Computed values

PBE predicts that NbSeS in #194 has a net spin moment of 0.00 Bohr magnetons per atom.
PBEsol predicts that Si: the Si(001) surface with 3 Ge and 2 H added, and 1 Si removed, structure 57e1c3 has an energy difference ΔE with respect to the starting configuration of 0.68 eV.
r2SCAN+rVV10 predicts that chalcopyrite AgGaTe$_2$ has a computed band-gap energy of 0.78 eV. When it is measured, the band gap is 1.32 eV.
r2SCAN+rVV10 predicts that Ca$_2$Mg$_2$CuP$_3$ in #187 has a net spin moment of 0.00 Bohr magnetons per atom.
r2SCAN predicts that SnO$_2$–GeO$_2$ alloy (45% GeO$_2$) doped with Ga to 10^15.3 cm⁻³, grown at 1000 °C, anion share 0.8 and a hydrogen partial pressure of 10^0 bar, with a post-growth anneal at 900 °C (remark: hydrogen from H2 or its compound with the anion, whichever gives it the lower chemical potential) has a Fermi level at room temperature of 0.258 eV, an acceptor ionisation energy of 0.131 eV, a common logarithm of the solubility per cubic centimeter of 19.07 and a μ − μ$_{sat}$ of -1.38 eV.
r2SCAN predicts that AgNO3 in R-3c has a net spin moment of 0.00 Bohr magnetons per atom.
PBE gives TlNi$_2$Se$_2$ in #139 a net spin moment of 0.00 Bohr magnetons per atom.
r2SCAN gives CsLi2F3 in P4/mmm a hole self-trapping energy of 1.52 eV and a depth of the in-gap state of the self-trapped hole of 4.58 eV.